When neutral P on the B site (site 5 of 6) in B₆N₃P₂As (P3m1) (48-atom cell) is calculated with r²SCAN, the greatest distance moved by any host atom is 0.193 angstrom.
When a neutral Pd-on-Mg antisite in MgPt6Pd (Fm-3m) (32-atom cell) is calculated with SG4, the density of states within about 0.4 eV of the Fermi energy is 1.152 states/eV per atom.
When strontium ruthenium phosphide (SrRu₂P₂) (I4/mmm) is calculated with r2SCAN-L, the density of states within about 0.4 eV of the Fermi energy is 0.344 states/eV per atom.
We ran mTASK on a Ge-for-Sb substitution in SbSeCl (R3̄m) (1 in 8) and found that its total magnetization of the cell is 0.996 μ_B and its largest atomic spin magnetic moment is 0.248 μ_B.
When the (110) surface of Hf5Co4Zn (P4/mmm) (6.7 Å film) is calculated with HISS (remark: doubtful), the work function is 4.09 eV.
We ran GGA-PBEsol on the (010) surface of IrPtGe2 (P21/m) (5.5 Å film) and found that its γ_surf is 1.71 J/m2.
We ran r²SCAN on Ta₂VFe₃ intermetallic (R3̄m) (remark: doubtful) and found that its lattice parameter along the a axis is 4.905 angstrom and its c lattice constant is 11.90 angstrom.
We ran HSE on the neutral Si vacancy (site 6 of 10) in tin silicide (SnSi₅) (P1) (36-atom cell, Sn-rich) (remark: doubtful: it includes the strain energy of another functional's geometry) and found that its formation enthalpy is 2.46 eV.
When the (110) surface of Y₅PdIn₄ intermetallic (P4/mmm) (5.0 Å film) is calculated with DFT-LDA, the work function is 2.88 eV.
When Cs₂Po₅ (C2/m) is calculated with HSEsol, the calculated band gap Eg is 0.00 eV.
We ran r²SCAN on the (001) surface of Fe₆Co intermetallic (I4/mmm) (9.8 Å film) and found that its magnetization M is 2.72 μB per atom.
As measured, Pt3Ga (P4/mbm) has a volume of 14.76 Å³/atom (diffraction). When Pt3Ga (I4/mcm) is calculated with PET-OMat-S (machine-learned potential), the volume is 15.4 Å3/atom.
We ran PET-OMAD-S (machine-learned potential) on Ba₃As₂Sb (P6̄2m) and found that its isotropic shear modulus μ (Hill approximation) is 14.53 GPa, its Hill-averaged Young's modulus is 37.78 GPa, its elastic tensor component C11 is 51.15 GPa, its elastic tensor component C12 is 26.34 GPa, its elastic tensor component C13 is 20.83 GPa and its elastic tensor component C33 is 46.36 GPa.
We ran vdW-DF2 on a Ga-for-Zn substitution in Rh₂NiZn₄ intermetallic (I4/mmm) (1 in 16) and found that its density of states within about 0.4 eV of the Fermi energy is 0.257 states/eV per atom.
When Au2SiO3 (Cc) is calculated with MACE-MPA-0 (machine-learned potential), the formation energy is -1.26 eV per atom.
When the (100) surface of barium silver antimonide (BaAg₃Sb₂) (C2/m) (7.9 Å film) is calculated with SCAN+rVV10, the density of states within about 0.2 eV of the Fermi energy is 0.207 states/eV per atom.
When gold gallium selenide (AuGaSe₂) (P4₂/m) is calculated with r2SCAN+SOC (remark: doubtful), the directionally averaged hole effective mass (harmonic mean) is 1.711 m0.
When the (112̄0) surface of lanthanum ruthenium aluminum oxide (La₂RuAlO₆) (R3̄) (5.5 Å film) is calculated with HSE, the largest atomic spin magnetic moment is 1.869 μ_B.
When a neutral Cl vacancy (site 1 of 2) in K2TlSbCl6 (R3) (30-atom cell, from the pure elements) is calculated with GGA-PBEsol, the formation enthalpy is 2.83 eV.
When aluminum indium selenide (AlIn₂Se₃) (P1) is calculated with MACE-MPA-0+D3(BJ) (machine-learned potential), the volume is 28.5 Å3/atom.
When the neutral Ta vacancy (12-fold site) in tantalum antimonide (Ta₅Sb₄) (I4/m) (27-atom cell, Sb-rich) is calculated with r²SCAN, the formation enthalpy is 3.05 eV.
When the (112̄0) surface of rubidium thallium iodide (RbTlI₂) (R3m) (12.3 Å film) is calculated with HISS, the calculated band gap Eg is 3.81 eV.
When a film with its surfaces parallel to the (100) planes of MgRuGa intermetallic (about 10 Å thick (on the ordered crystal's own axes), with Zn for the outermost Ga) is calculated with HSE, the density of states within about 0.2 eV of the Fermi energy is 0.417 states/eV per atom.
We ran r2SCAN-L on Cd substituting for Ag in LaPt4Ag (F-43m) (1 in 4) and found that its substitution energy is -0.63 eV.
We ran r²SCAN on Fe₂RuNi₂Cu intermetallic (C2) and found that its density of states within about 0.4 eV of the Fermi energy is 0.854 states/eV per atom, its spin polarization near EF is -15.43 % and its largest atomic spin magnetic moment is 3.115 μ_B.
We ran r²SCAN on Pt substituting for Co in Ru3CoRh2Al6 (Cmmm) (1 in 4) and found that its density of states within about 0.4 eV of the Fermi energy is 0.411 states/eV per atom.
We ran r²SCAN on Be substituting for Ru in SrRuO3 (I4/mcm) (1 in 8) and found that its lattice parameter along the a axis is 5.473 angstrom, its c lattice constant is 7.937 angstrom, its mean dopant–neighbour distance over the 6 closest atoms is 1.938 angstrom and its relative change in mean atomic volume is -2.012 %.
We ran MS-PBEl on praseodymium cobalt silicide (PrCo₂Si₂) (I4/mmm) and found that its magnetization M is 0.05 μB per atom.
We ran DFT-LDA on KZrF5 (Immm) (remark: doubtful: it includes the strain energy of another functional's geometry) and found that its formation energy is -3.78 eV per atom.
When the (010) surface of NiCu₄Al₂ intermetallic (Cm) (3.6 Å film) is calculated with DFT-LDA, the work function is 4.65 eV.
We ran GGA-PBEsol on Nb₄TaIr₁₁ intermetallic (Amm2) (close pair) (remark: doubtful) and found that its pairwise interaction energy ΔE_int (positive = repulsive) is 0.338 eV.
When La₅Pd₂Ga intermetallic (Fmmm) is calculated with HSE, the density of states within about 0.4 eV of the Fermi energy is 0.818 states/eV per atom.